Formula, Space group, Case, experimental value, Method, Remark, Result
ScNiP, Pnma, "(210) surface, no spin", -, r2SCAN, -, work function 3.77 eV
tetragonal YbPb, P4/mmm, -, -, r2SCAN, -, net magnetic moment 0.00 μB/atom
monoclinic AgHg2InSe4, Cm, -, -, r2SCAN+rVV10, -, formation energy -0.35 eV/atom
tetragonal Ba4Bi2O, I4mm, temperature: 300, -, Boltzmann equation in the hybrid HSE06, -, "mean lattice thermal conductivity at 300 K by the Boltzmann equation in HSE06 1.20 W/(m K); lattice thermal conductivity in its worst direction at 300 K by the Boltzmann equation in HSE06 0.68 W/(m K); ratio of the best direction's lattice thermal conductivity to the worst's at 300 K by the Boltzmann equation in HSE06 2.15; mean width of the phonons, as a share of their frequency, at 300 K by the Boltzmann equation in HSE06 3.80 %; share of the lattice thermal conductivity that is tunnelling between modes at 300 K by the Boltzmann equation in HSE06 9.30 %"
rhombohedral ScIn2Se4, R-3m, -, -, r2SCAN+rVV10, -, density 5.12 g/cm³; energy above competing phases 107 meV/atom; cohesive energy 3.93 eV/atom; states at Fermi level 0.53 per eV per atom
CuAsTe, Pnma, -, -, r2SCAN+rVV10, -, plasma frequency along a 1.80 eV; plasma frequency along b 1.88 eV; plasma frequency along c 1.75 eV; highest plasma frequency of any direction 1.88 eV
tetragonal ordered Mg0.25Zn0.75Se, I-42m, -, -, r2SCAN, -, calculated band gap 2.18 eV
LiBiF4, I41/a, -, -, PBE0, -, formation energy -2.68 eV/atom
Na2ZnS2, Ibam, (010) surface, -, r2SCAN, -, ionization energy 5.00 eV
tetragonal TiAg3(001), P4/nmm, -, -, r2SCAN, -, surface energy 0.96 J/m2
monoclinic Li4Ca3Si2N6, C2/m, no spin, -, r2SCAN, -, density 2.86 g/cm³; cohesive energy 4.53 eV/atom
orthorhombic La3Sn7, Cmmm, -, -, r2SCAN, -, redness a* less yellowness b* 3.5
tetragonal Cu8As, I4/mmm, -, -, r2SCAN+rVV10, -, formation energy 0.02 eV/atom
monoclinic Na3MoN3, Cc, -, -, DD-RSH-CAM with spin-orbit coupling, -, calculated excess of the least direct gap over the band gap by DD-RSH-CAM 0.00 eV
Ca4IrO6, R-3c, -, -, PBE0, -, formation energy -2.43 eV/atom
rhombohedral PbSnTeSe, R3m, -, -, QSGW, -, calculated band gap 0.47 eV
orthorhombic ScHf2N2, Immm, -, -, "Ziman's formula (on r2SCAN's electron-phonon coupling, with PBEsol's spin-orbit correction)", -, rise of the phonon-limited resistivity with temperature at 300 K 0.422 % per K
orthorhombic FeIrO4, Cmmm, -, -, r2SCAN, -, formation energy -1.19 eV/atom
monoclinic Ba2VCl6, P21/c, -, -, HSE06, without scattering by spins, lattice thermal conductivity along a at 300 K by the Boltzmann equation in HSE06 0.65 W/(m K); lattice thermal conductivity along b at 300 K by the Boltzmann equation in HSE06 0.86 W/(m K); lattice thermal conductivity along c at 300 K by the Boltzmann equation in HSE06 0.78 W/(m K); mean lattice thermal conductivity with one isotope of each element at 300 K by the Boltzmann equation in HSE06 0.79 W/(m K); lattice thermal conductivity in its best direction at 300 K by the Boltzmann equation in HSE06 0.86 W/(m K)
orthorhombic Sr2SiSe2S2, Ama2, -, -, TASK, -, calculated excess of the least direct gap over the band gap in TASK 0.00 eV
trigonal ScHf2N3, P-3m1, -, -, "the Boltzmann equation for a metal (r2SCAN, scaled by Ziman's formula, with PBEsol's spin-orbit correction)", -, phonon-limited resistivity at 77 K by Ziman's formula 1.57 μΩ cm
tetragonal Zr2Sb(112), I4/mmm, -, -, r2SCAN, -, work function 3.81 eV
3R beta-CuSCN, -, -, "band gap = 3.6 eV (beta, hexagonal (rhombohedral), powder, UV-visible absorption)", DD-r2SCANH with spin-orbit coupling, -, calculated band gap 3.88 eV
β-CdP2, P43212, -, -, strained cells' stresses (r2SCAN+rVV10), -, "longitudinal modulus, as AMSET was given it 104 GPa"